First-principles data

Q: What does r2SCAN meta-GGA give for CuGaPd₄ (Cmmm, orthorhombic)?
A: The magnetic moment is 0.0 μB/atom.

Q: What does r2SCAN+rVV10 give for La3Pt4Zn4 (Immm)?
A: The magnetic moment is 0.0 μB/atom.

Q: What does r2SCAN+rVV10 give for Be₂GeN₄Si (Pc, monoclinic)?
A: The magnetic moment is 0.0 μB/atom.

Task: estimate the r2SCAN+rVV10 result for ScInSn (Cmcm).
Answer: magnetic moment 0.0 μB/atom

Q: What does r2SCAN+U+rVV10 give for CuGa₂O₁₂Se₄ (P2₁/c, monoclinic) (remark: the magnetic order is undecided)?
A: The magnetic moment is 0.0 μB/atom.

Q: What does r2SCAN meta-GGA give for Cu₂Pd₅Sb (I4/mmm, tetragonal)?
A: The magnetic moment is 0.0 μB/atom.

Task: estimate the r2SCAN meta-GGA result for Nb₇P₄ (C2/m, monoclinic).
Answer: magnetic moment 0.0 μB/atom

Q: What does r2SCANh give for LaCoN3 (C2/m)?
A: The magnetic moment is 0.0 μB/atom.

Q: What does r2SCAN+U+rVV10 give for CdI2-type germanium diiodide (P3̄m1, trigonal)?
A: The magnetic moment is 0.0 μB/atom.

Q: What does r2SCAN meta-GGA give for AsHf (Cmcm, orthorhombic)?
A: The magnetic moment is 0.0 μB/atom.

Task: estimate the r2SCAN+rVV10 result for In₇Se₁₆Te₄Tl (I4̄, tetragonal).
Answer: magnetic moment 0.0 μB/atom

Q: What does HSE06 hybrid DFT give for Al₂La₄O₉ (P2₁/c, monoclinic)?
A: The magnetic moment is 0.0 μB/atom.

Task: estimate the r2SCAN meta-GGA result for CeCuSn (P6₃/mmc, hexagonal) (remark: the magnetic order is undecided).
Answer: magnetic moment 0.3 μB/atom
Experimentally, it has a saturation moment per atom of 0.3333 μB (in a saturating field, 5 K, VSM magnetisation at 80 kOe).

Task: estimate the r2SCAN meta-GGA result for BMn₂Pt₆ (Fm3̄m, cubic) (remark: the magnetic order is undecided).
Answer: magnetic moment 1.1 μB/atom

Q: What does HSE06+D3 give for Cu2InBSe4 (I-4)?
A: The magnetic moment is 0.0 μB/atom.

Q: What does HSE06+D3 give for (NH4)8(TeBr6)3(TeIBr5) (P4mm)?
A: The magnetic moment is 0.0 μB/atom.

Q: What does r2SCAN meta-GGA give for Mg₅Na₂O₁₆P₄ (P1̄, triclinic)?
A: The magnetic moment is 0.0 μB/atom.

Q: What does r2SCAN+D4 give for SiS (Cmcm)?
A: The magnetic moment is 0.0 μB/atom.

Task: estimate the r2SCAN+rVV10 result for GeOsTh₂ (P2₁/m, monoclinic).
Answer: magnetic moment 0.0 μB/atom

Task: estimate the r2SCAN+U result for Mn2Fe(PO4)3 (Pm).
Answer: magnetic moment 0.0 μB/atom

Task: estimate the r2SCAN meta-GGA result for K3In2Te4 (Pnnm).
Answer: magnetic moment 0.0 μB/atom

Q: What does r2SCAN+rVV10 give for FeIrO₄ (I4₁md, tetragonal)?
A: The magnetic moment is 0.0 μB/atom.

Task: estimate the r2SCAN+rVV10 result for Bi₃LaTe₆ (P2₁/m, monoclinic).
Answer: magnetic moment 0.0 μB/atom

Task: estimate the r2SCAN meta-GGA result for Gd2HgO4 (P-3m1).
Answer: magnetic moment 0.0 μB/atom